Simulation summary

Crystal & Space group & Method & Formation energy from the elements [eV/atom] & experimental value \\
\hline
potassium ferrite (KFeO$_{2}$) & No. 19 & PBE+U & -1.79 & KFeO2 (Pbca): formation enthalpy -691 kJ/mol (298 K, thermochemical tables) \\
Na$_{3}$MnNbO$_{5}$ & No. 2 & r2SCAN+U & -2.38 & - \\